Computed values

PET-MAD-S 1.6 (machine-learned potential) predicts that rhombohedral Li2SbVO6 (space group R-3, No. 148) (using the Li2SbNbO6 cell parameters) has a lowest optical phonon at the zone centre (negative if imaginary) of -38.77 cm⁻¹. DFT-PBEsol gives MnFe2Ni (space group C2/m) (+2% biaxial strain in the (001) plane, other dimensions held) (remark: doubtful) a mean distance to the nearest neighbour of 2.454 Å, a shortest distance from Ni to its first shell of neighbours of 2.459 Å and a longest distance from Ni to its first shell of neighbours of 2.502 Å. DFT-PBEsol gives monoclinic Ni2RuCoGe4 (space group Pm, No. 6) a shortest distance from Co to its first shell of neighbours of 2.359 Å and a longest distance from Co to its first shell of neighbours of 2.562 Å. PBEsol+SOC gives rhombohedral ordered Sn0.25Si0.25Ge0.5 (space group R3m, No. 160) (remark: doubtful) a density of states within about 0.2 eV of the Fermi level of 0.055 states/eV per atom. DFT-HSE06 predicts that monoclinic PdZrTe2S2 (space group P2/m, No. 10) (using the PtPdTe2S2 cell parameters) has a calculated band gap of 0.0 eV. DFT-PBEsol predicts that orthorhombic Ag2Mo5 (space group Fmmm, No. 69) ((001) plane strained biaxially by -0.75%) has a volume of 16 Å³/atom. PW91 gives L12 ZnPt3 (space group Pm-3m, No. 221) (remark: doubtful) a mean Fermi velocity of 3.835 10⁵ m/s. GFN1-xTB (tight binding) predicts that an ultrathin sheet of niobium diselenide (isotropic in-plane strain of +0.5%) has a lowest optical phonon at the zone centre (negative if imaginary) of 110.8 cm⁻¹. MACE-MPA-0 (machine-learned potential) gives orthorhombic lead indium niobate (space group Amm2, No. 38) a shear modulus (Hill average) of 31.23 GPa and a Young's modulus (Hill average) of 83.06 GPa. rVV10 gives Sc2Ge2Se2S3 (space group P3m1) a lattice constant a of 3.875 Å, a lattice constant c of 15.62 Å, a density of 4.001 g/cm³, a mean distance to the nearest neighbour of 2.678 Å, a shortest distance from Ge to its first shell of neighbours of 2.740 Å and a longest distance from Ge to its first shell of neighbours of 2.835 Å. DFT-PBE predicts that cubic Ca3PCl3 has a lowest optical phonon at the zone centre (negative if imaginary) of 74.12 cm⁻¹, a mean electronic relative permittivity of 4.388, a long-wavelength refractive index (mean over directions) of 2.095 and a birefringence (extraordinary less ordinary index) of 0.000. SevenNet-l3i5 (machine-learned potential) predicts that tetragonal ordered AlAs0.5Sb0.5 (space group P-4m2, No. 115) (ε_[100] = -3%, uniaxial) has an energy relative to the unstrained cell of 4.930 meV/atom and a uniaxial stress, positive in tension of -1.974 GPa. MACE-MPA-0 (machine-learned potential) predicts that tetragonal Pd3Ni5 (space group I4/mmm, No. 139) (remark: without LO-TO splitting) has a highest zone-center phonon of 267 cm-1. DFT (LDA) gives tetragonal MoGeSi (space group I4mm, No. 107) (+2% biaxial (001) strain at constant perpendicular cell length) (remark: doubtful) a density of states within about 0.2 eV of the Fermi level of 0.131 states/eV per atom. HSE06@PBE predicts that monoclinic Sn2CdGeO4 (space group Cm, No. 8) (using the MgSn2GeO4 cell parameters) has a calculated band gap of 1.6 eV. DFT-r2SCAN gives tetragonal ordered Sn0.3Si0.7 (space group I-4m2, No. 119) (ε_[001] = +0.75%, uniaxial) a volume of 24 Å³/atom. DFT-r2SCAN gives trigonal TaSi4C5 (space group P3m1, No. 156) ((0001) plane strained biaxially by -1.5%) a lattice constant a of 3.091 Å, a lattice constant c of 13.14 Å, a density of 5.396 g/cm³, a mean distance to the nearest neighbour of 1.895 Å, a shortest distance from Ta to its first shell of neighbours of 2.024 Å and a longest distance from Ta to its first shell of neighbours of 2.164 Å. Measurements on Mg0.5Zn0.5O (alloy, P63mc) find a band gap of 4.5 eV (film). GW (G0W0@PBE) predicts that trigonal ordered Mg0.5Zn0.5O (space group P3m1, No. 156) has a calculated smallest direct gap of 3.384 eV. rev-vdW-DF2 predicts that ZrMo3N4 (space group P-3m1) has a density of states within about 0.2 eV of the Fermi level of 0.395 states/eV per atom. LDA+SOC predicts that trigonal PtZrSSe3 (space group P3m1, No. 156) has a density of states within about 0.2 eV of the Fermi level of 0.209 states/eV per atom. PET-OMat-S (machine-learned potential) predicts that monoclinic ReFeS4 (space group P2/m, No. 10) has a shear modulus (Hill average) of 100.2 GPa and a Young's modulus (Hill average) of 243.4 GPa. As measured, HfO2 (monoclinic, P21/c) at ambient pressure has a band gap of 5.31 eV (powder, 300 K, diffuse reflectance). DFT-r2SCAN gives anatase HfO2 (space group I41/amd) (at 9 GPa) a calculated band gap of 5.1 eV. PET-OMat-S (machine-learned potential) predicts that trigonal Al6P5As (space group P3m1, No. 156) (remark: without LO-TO splitting) has a highest zone-center phonon of 464 cm-1. DFT-PBE predicts that AuInSn2 (space group P-3m1) (remark: without LO-TO splitting) has a highest zone-center phonon of 124 cm-1. WC gives fcc copper a density of states within about 0.2 eV of the Fermi level of 0.300 states/eV per atom and a mean Fermi velocity of 10.87 10⁵ m/s. PET-OMAD-S (machine-learned potential) gives TeSe (space group P4/mmm) a lowest optical phonon at the zone centre (negative if imaginary) of 94.69 cm⁻¹. Measurements on SiC (3C, F-43m) find a smallest direct gap of 6.0 eV (298 K). DFT (LDA) predicts that hexagonal silicon carbide (space group P-6m2, No. 187) has a calculated smallest direct gap of 2.804 eV. rev-vdW-DF2 gives orthorhombic Pb2AsI (space group Amm2, No. 38) (P = 1 GPa) a volume of 32 Å³/atom. revPBE gives tetragonal SnZrS4 (space group P-4m2, No. 115) (remark: doubtful) a density of states within about 0.2 eV of the Fermi level of 0.089 states/eV per atom. DFT-PBE predicts that orthorhombic Cd7S3Se2Te2 (space group Imm2, No. 44) ((010) plane strained biaxially by +1%) has a hole mass (harmonic mean over directions) of 0.392 m_e, an energy relative to the unstrained cell of 1.066 meV/atom and a mean in-plane stress, positive in tension of 0.712 GPa. PW91 predicts that tetragonal ordered Ga0.5Al0.5P (space group P-4m2, No. 115) ((110) plane strained biaxially by -1.2%) has a volume of 21 Å³/atom. Stillinger-Weber (force field) predicts that rhombohedral ordered Cd0.4Zn0.6Se0.2Te0.8 (space group R3m, No. 160) has a volume of 29 Å³/atom.